Crystal; Symmetry; Case; Method; Remark; Result; observed
tetragonal GdAgSe2; I4_1md, tetragonal; at 3 GPa; HSE06 hybrid DFT; -; net magnetic moment 1.75 μB per atom; -
tetragonal Ru4CuAl5; P4/mmm, tetragonal; +3% [100] uniaxial strain; r2SCAN meta-GGA; -; volume 13.4 Å³ per atom; -
orthorhombic PdO2F; C222_1, orthorhombic; -; GGA-PBEsol; -; theoretical band gap 0.00 eV; -
monoclinic Hf2ReS5Te; Cm, monoclinic; -; rev-vdW-DF2; -; volume 21.1 Å³ per atom; -
tetragonal HfCo2Sn; P4_2/mmc, tetragonal; spins antiparallel between neighbouring (100) planes; r2SCAN meta-GGA; doubtful: it includes the strain energy of another functional's geometry; energy relative to the ferromagnetic start 112.5 meV per Co atom; -
monoclinic SnCu3O4; Pc, monoclinic; -; optPBE-vdW; -; "density of states within about 0.4 eV of the Fermi level 0.518 states/eV per atom; spin polarisation near the Fermi level -28.46 %; largest spin moment on one atom 0.325 μB"; -
cubic CaF2; Fm-3m, cubic; -0.5% [111] uniaxial strain; HSE06 hybrid DFT; -; "theoretical smallest direct gap 9.624 eV; hole mass (harmonic mean over directions) 1.946 m_e; energy relative to the unstrained cell 0.091 meV/atom; uniaxial stress, positive in tension -0.436 GPa"; unstrained CaF2 (Fm-3m): smallest direct gap = 12.1 eV (far-UV reflectance)
orthorhombic MgGa2SnN4; Pmm2, orthorhombic; -; SevenNet-l3i5 (machine-learned potential); -; lowest optical phonon at the zone centre (negative if imaginary) 125.2 cm⁻¹; -
tetragonal KNaTl2Cl8; I-4, tetragonal; under uniaxial strain of -3% in the [100] direction, other dimensions fixed; PBEsol+D3(BJ); doubtful; hole mass (harmonic mean over directions) 2.021 m_e; -
Fe2Ir2Pd3; R3m; -; r2SCAN meta-GGA; doubtful; volume 14.1 Å³ per atom; -
monoclinic CoSbS; P2_1/c, monoclinic; -; PET-OMat-S (machine-learned potential); -; volume 17.3 Å³ per atom; CoSbS (Pmn21): volume = 17.15 Å³/atom (diffraction)
orthorhombic Hf3MoCo2Ge3; Amm2, orthorhombic; -; HSE12s+SOC; -; volume 16.2 Å³ per atom; -
TiCu4; I4/m; +3% biaxial strain in the (001) plane; r2SCAN meta-GGA; -; "density of states within about 0.2 eV of the Fermi level 0.455 states/eV per atom; energy relative to the unstrained cell 4.740 meV/atom; mean in-plane stress, positive in tension 1.849 GPa"; -
orthorhombic Hg2MgZnSe4; Ama2, orthorhombic; -; DFT-LDA; doubtful: it includes the strain energy of another functional's geometry; energy relative to the I-4 order -0.060 meV/atom; -
Cd3PbSe2Te2; Fmm2; -; r2SCAN meta-GGA; -; theoretical band gap 1.41 eV; -
orthorhombic Mg3ScTe4; Cmmm, orthorhombic; using the Mg3YTe4 cell parameters; HSE06 hybrid DFT; -; density of states within about 0.2 eV of the Fermi level 0.334 states/eV per atom; -
monoclinic Zr2Ir2Cu; C2/c, monoclinic; -; r2SCAN+rVV10; -; density of states within about 0.2 eV of the Fermi level 0.794 states/eV per atom; -
trigonal CoNi2; P-3m1, trigonal; -; r2SCAN meta-GGA; -; net magnetic moment 1.07 μB per atom; -
rhombohedral KNi2IO6; R3, rhombohedral; -; PET-OMat-S (machine-learned potential); not the ground state; volume 12.6 Å³ per atom; -
monoclinic Sr2CrNbO6; C2/m, monoclinic; NSP calculation; GGA-PBEsol; -; volume 11.8 Å³ per atom; -
monoclinic AgCrP2S6; P2/c, monoclinic; -1.2% [001] uniaxial strain; PBEsol+DMFT; not the ground state; "largest lasting moment of a d shell in the paramagnet 3.127 μB; largest instantaneous moment of a d shell 3.337 μB"; -
Zr2Mo3WO16; P1; -0.5% biaxial strain in the (001) plane; DFT-LDA; -; theoretical band gap 2.86 eV; -
rhombohedral RuGaCl6; R-3, rhombohedral; -; DFT-LDA; doubtful: it includes the strain energy of another functional's geometry; formation energy -0.94 eV per atom; -
trigonal PtCu3Al6; P3m1, trigonal; -; mBEEF; -; theoretical band gap 0.00 eV; -